HISS predicts that TiZr2Zn3 in P4/mmm (remark: without LO-TO splitting) has an ω<sub>max</sub>(Γ) of 243 1/cm.

PET-MAD-S 1.6 (machine-learned potential) predicts that tetragonal V<sub>3</sub>PtGeSi<sub>3</sub> in P4mm (remark: without LO-TO splitting) has an ω<sub>max</sub>(Γ) of 351 1/cm.

CHGNet 0.3.0 (machine-learned potential) predicts that rhombohedral Cd<sub>3</sub>HgSb<sub>4</sub>As<sub>4</sub> in R3m (remark: doubtful: it relaxed to a cell whose proportions differ from the given one's by over 8%; without LO-TO splitting) has an ω<sub>max</sub>(Γ) of 135 1/cm.

EAM (force field) predicts that Ta2AlCo5 in C222 (+2.4% uniaxial strain along [100]) (remark: without LO-TO splitting) has an ω<sub>max</sub>(Γ) of 340 1/cm.

MACE-MPA-0 (machine-learned potential) predicts that cubic TiPdNiSn in F-43m (remark: without LO-TO splitting) has an ω<sub>max</sub>(Γ) of 181 1/cm.

r²SCAN+D3(BJ)-ATM gives cubic AlAsO<sub>4</sub> in F-43m (remark: without LO-TO splitting) an ω<sub>max</sub>(Γ) of 1112 1/cm.

PBEsol predicts that tetragonal Ca<sub>2</sub>CuInS<sub>4</sub> in I-42m (remark: without LO-TO splitting) has an ω<sub>max</sub>(Γ) of 295 1/cm.

PBEsol gives monoclinic Ba<sub>2</sub>V<sub>3</sub>O<sub>9</sub> in P2<sub>1</sub> (-1% biaxial strain in the (001) plane) (remark: without LO-TO splitting) an ω<sub>max</sub>(Γ) of 918 1/cm.

optB86b-vdW predicts that LuAl in Pm-3m (+0.8% uniaxial strain along [001]) (remark: without LO-TO splitting) has an ω<sub>max</sub>(Γ) of 235 1/cm.

HSE06 predicts that Sc2NbZn in P4/mmm (-3.6% biaxial strain in the (100) plane) (remark: without LO-TO splitting) has an ω<sub>max</sub>(Γ) of 247 1/cm.

When unstrained SiO2 (P42/mnm) is measured, the highest zone-centre phonon is 966.2 cm⁻¹ (Raman). PET-OMat-S+D3(BJ) (machine-learned potential) gives β-cristobalite SiO<sub>2</sub> in I-42d (+4.5% shear strain between [110] and [001]) (remark: without LO-TO splitting) an ω<sub>max</sub>(Γ) of 1085 1/cm.

HSE06 gives Heusler HfCo<sub>2</sub>Ga (remark: doubtful; without LO-TO splitting) an ω<sub>max</sub>(Γ) of 210 1/cm.

PET-MAD-S 1.6 (machine-learned potential) predicts that monoclinic Cs<sub>3</sub>RbAu<sub>2</sub>P<sub>2</sub> in Pm (remark: without LO-TO splitting) has an ω<sub>max</sub>(Γ) of 278 1/cm.

r2SCAN gives CaC2N2Se2 in C2/c (remark: doubtful: the cell may not be fully relaxed; without LO-TO splitting) an ω<sub>max</sub>(Γ) of 2074 1/cm.

PBEsol gives MgCd4S2Se3 in R3m (-3% uniaxial strain along [0001]) (remark: without LO-TO splitting) an ω<sub>max</sub>(Γ) of 314 1/cm.

r2SCAN gives tetragonal Mg<sub>2</sub>CdZnO<sub>4</sub> in I-42m (+2.4% biaxial strain in the (001) plane, other dimensions held) (remark: without LO-TO splitting) an ω<sub>max</sub>(Γ) of 497 1/cm.

PET-OMat-S (machine-learned potential) predicts that rhombohedral Sc<sub>6</sub>AlN<sub>7</sub> in R-3 (remark: without LO-TO splitting) has an ω<sub>max</sub>(Γ) of 605 1/cm.

GFN1-xTB (tight binding) predicts that trigonal TlGa<sub>2</sub>Al<sub>3</sub>As<sub>6</sub> in P3m1 (remark: without LO-TO splitting) has an ω<sub>max</sub>(Γ) of 348 1/cm.

r2SCAN gives monoclinic RbKAuP in P2<sub>1</sub>/m (remark: without LO-TO splitting) an ω<sub>max</sub>(Γ) of 312 1/cm.

r2SCAN predicts that NiPd3In2 in P-3m1 (on the lattice of NiCu3In2) (remark: without LO-TO splitting) has an ω<sub>max</sub>(Γ) of 246 1/cm.

vdW-DF3-opt1 gives trigonal PbCdSnS<sub>3</sub> in P3m1 (remark: without LO-TO splitting) an ω<sub>max</sub>(Γ) of 243 1/cm.

PBEsol0 gives tetragonal LiZn<sub>2</sub>ScSe<sub>4</sub> in I-42m (remark: without LO-TO splitting) an ω<sub>max</sub>(Γ) of 361 1/cm.

In the lab, unstrained TiO2 (anatase, I41/amd) shows a highest zone-centre phonon of 639 cm⁻¹ (powder, Raman). r2SCAN predicts that anatase TiO2 in I41/amd (+0.75% uniaxial strain along [100]) (remark: without LO-TO splitting) has an ω<sub>max</sub>(Γ) of 629 1/cm.

PBEsol predicts that tetragonal AcAgOSe in P4/nmm (+1.5% biaxial strain in the (110) plane) (remark: without LO-TO splitting) has an ω<sub>max</sub>(Γ) of 414 1/cm.